Computed values

In experiments on TiCoSb (F-43m), a = 5.883 Å (C1b half-Heusler, X-ray powder diffraction). When half-Heusler TiCoSb (F-43m) is calculated with PBE+D3, the lattice parameter along the a axis is 5.820 angstrom.

Measurements on Ba3Zr2S7 (P42/mnm) find a = 7.071, c = 25.418 Å (n=2 Ruddlesden-Popper, tetragonal, single crystal, 100 K, single-crystal X-ray diffraction). We ran rev-vdW-DF2 on Ba3Zr2S7 (P42/mnm) and found that its lattice parameter along the a axis is 7.093 angstrom and its unit-cell edge length c is 25.270 angstrom.

When monoclinic B2S3 is calculated with BLYP (remark: it relaxed far from the starting structure), the lattice parameter along the a axis is 9.113 angstrom, the unit-cell edge length b is 11.025 angstrom, the unit-cell edge length c is 24.318 angstrom and the β is 62.89 °.

In the lab, KMgF3 (Pm-3m) shows a = 3.986 Å (diffraction). When perovskite KMgF3 (Pm-3m) is calculated with AM05, the lattice parameter along the a axis is 4.019 angstrom.

As measured, GaN (P63mc) has a = 3.19 Å (300 K). We ran OFR2 on GaN and found that its lattice parameter along the a axis is 3.190 angstrom and its unit-cell edge length c is 5.201 angstrom.

In the lab, CeFe4P12 (Im-3) shows a = 7.792 Å (filled skutterudite, X-ray diffraction). When filled skutterudite CeFe4P12 (Im-3) is calculated with r2SCAN+D3, the lattice parameter along the a axis is 7.720 angstrom.

In the lab, AsI3 (R-3) shows a = 7.18 Å (hR8). When AsI3 (R-3) is calculated with revPBE (remark: it relaxed far from the starting structure), the lattice parameter along the a axis is 9.067 angstrom and the unit-cell edge length c is 31.995 angstrom.

When AlBr3 (P2_1/c) is calculated with vdW-DF3-opt2, the lattice parameter along the a axis is 7.417 angstrom, the unit-cell edge length b is 6.848 angstrom, the unit-cell edge length c is 9.991 angstrom and the β is 96.65 °.

In experiments on BaZnOS (Cmcm), a = 3.962, b = 12.854, c = 6.117 Å (240 K, diffraction, on the paper's own axes). When BaZnOS (Cmcm) is calculated with revPBE, the lattice parameter along the a axis is 4.011 angstrom, the unit-cell edge length b is 13.184 angstrom and the unit-cell edge length c is 6.225 angstrom.

In experiments on FeSO4 (Pnma), a = 8.704, b = 6.801, c = 4.787 Å (293 K, diffraction, on the paper's own axes). We ran vdW-DF-cx on beta-FeSO4 and found that its lattice parameter along the a axis is 8.729 angstrom, its unit-cell edge length b is 6.716 angstrom and its unit-cell edge length c is 4.798 angstrom.

Experimentally, Na2WO4 (Fd-3m) has a = 9.13 Å (298 K, time-of-flight neutron powder diffraction). We ran B3LYP on Na2WO4 (Fd-3m) and found that its lattice parameter along the a axis is 9.201 angstrom.

In the lab, CoSi (P213) shows a = 4.438 Å (B20 (FeSi type)). When epsilon-CoSi is calculated with r2SCANh, the lattice parameter along the a axis is 4.360 angstrom.

We ran BLYP on Ce7Ni3 (P6_3mc) and found that its lattice parameter along the a axis is 9.905 angstrom and its unit-cell edge length c is 6.201 angstrom.

In experiments on ZrO2 (Fm-3m), a = 5.1 Å (cubic, CaO-stabilized, rounded value). When cubic ZrO2 is calculated with optB86b-vdW, the lattice parameter along the a axis is 5.092 angstrom.

When AgI (P63mc) is measured, a = 4.599, c = 7.524 Å (wurtzite, 298 K). When β-AgI (P6_3mc) is calculated with MS2, the lattice parameter along the a axis is 4.608 angstrom and the unit-cell edge length c is 7.517 angstrom.

Experiment gives LaH2 (Fm-3m) a = 5.67 Å (β (fluorite), 300 K). When fluorite-type LaH2 (Fm-3m) is calculated with optB88-vdW, the lattice parameter along the a axis is 5.650 angstrom.

In experiments on Li2Pd3B (P4332), a = 6.753 Å (filled β-Mn type). We ran vdW-DF-cx on Li2Pd3B (P4_332) and found that its lattice parameter along the a axis is 6.760 angstrom.

Experiment gives KNO3 (Pnma) a = 6.431 Å (on the paper's own axes). We ran r2SCAN0 on α-KNO3 (Pnma) and found that its lattice parameter along the a axis is 6.268 angstrom, its unit-cell edge length b is 5.392 angstrom and its unit-cell edge length c is 9.145 angstrom.

Measurements on NbB (Cmcm) find a = 3.297, b = 8.722, c = 3.165 Å (on the paper's own axes). We ran optB88-vdW on CrB-type NbB (Cmcm) and found that its lattice parameter along the a axis is 3.314 angstrom, its unit-cell edge length b is 8.764 angstrom and its unit-cell edge length c is 3.171 angstrom.

Experiment gives GaTe (C2/m) a = 17.404, b = 4.077, c = 10.456 Å (on the paper's own axes). When monoclinic GaTe (C2/m) is calculated with vdW-DF3-opt2, the lattice parameter along the a axis is 17.317 angstrom, the unit-cell edge length b is 4.127 angstrom, the unit-cell edge length c is 10.464 angstrom and the β is 103.27 °.

As measured, Fe2(SeO3)3 (P63/m) has a = 7.872, c = 7.326 Å (293 K, diffraction). We ran r2SCAN+D4 on Fe2(SeO3)3 (P63/m) and found that its lattice parameter along the a axis is 7.838 angstrom and its unit-cell edge length c is 7.330 angstrom.

As measured, La2MgTiO6 (P21/c) has a = 5.564 Å (powder XRD, on the paper's own axes). When double perovskite La2MgTiO6 is calculated with vdW-DF-cx, the lattice parameter along the a axis is 5.541 angstrom, the unit-cell edge length b is 5.577 angstrom, the unit-cell edge length c is 9.589 angstrom and the β is 125.20 °.

Experiment gives SrB4O7 (Pmn21) a = 10.724, b = 4.447, c = 4.239 Å (diffraction, on the paper's own axes). When SrB4O7 (Pmn2_1) is calculated with r2SCAN+rVV10, the lattice parameter along the a axis is 10.679 angstrom, the unit-cell edge length b is 4.416 angstrom and the unit-cell edge length c is 4.226 angstrom.

When Eu9MgB20O41S2 (P63/m) is calculated with DFT (LDA), the lattice parameter along the a axis is 8.151 angstrom and the unit-cell edge length c is 24.677 angstrom.

As measured, Na3SbS4 (P-421c) has a = 7.16, c = 7.291 Å (tetragonal, powder, structural analysis from earlier work). We ran rVV10 on tetragonal Na3SbS4 (P-421c) and found that its lattice parameter along the a axis is 7.143 angstrom and its unit-cell edge length c is 7.301 angstrom.

When MgGa2S4 (C2/c) is calculated with DFT-PBE, the lattice parameter along the a axis is 13.042 angstrom, the unit-cell edge length b is 22.859 angstrom, the unit-cell edge length c is 6.467 angstrom and the β is 108.34 °.

Measurements on Mg3Bi2 (P-3m1) find a = 4.675, c = 7.39 Å (hexagonal). We ran HSE06+D3 on trigonal Mg3Bi2 and found that its lattice parameter along the a axis is 4.565 angstrom and its unit-cell edge length c is 7.198 angstrom.

In experiments on Ni2VGa (Fm-3m), a = 5.806 Å (diffraction). When Heusler Ni2VGa is calculated with vdW-DF-cx, the lattice parameter along the a axis is 5.737 angstrom.

When Pt2B (P6_3/mmc) is calculated with revTPSS, the lattice parameter along the a axis is 2.891 angstrom and the unit-cell edge length c is 10.367 angstrom.

In experiments on Tl3PS4 (Pnma), a = 8.733, b = 10.849, c = 8.959 Å (diffraction, on the paper's own axes). When Tl3PS4 (Pnma) is calculated with revTPSS, the lattice parameter along the a axis is 8.826 angstrom, the unit-cell edge length b is 10.802 angstrom and the unit-cell edge length c is 9.068 angstrom.

In experiments on YbCl2 (Pbca), a = 6.7, b = 13.18, c = 6.96 Å (diffraction, on the paper's own axes). When YbCl2 (Pbca) is calculated with BEEF-vdW, the lattice parameter along the a axis is 6.840 angstrom, the unit-cell edge length b is 13.432 angstrom and the unit-cell edge length c is 7.054 angstrom.

Measurements on KV2O4(IO3)3 (Ima2) find a = 14.136, b = 10.201, c = 8.064 Å (293 K, diffraction, on the paper's own axes). We ran BLYP on KV2O4(IO3)3 (Ima2) and found that its lattice parameter along the a axis is 13.971 angstrom, its unit-cell edge length b is 11.174 angstrom and its unit-cell edge length c is 8.534 angstrom.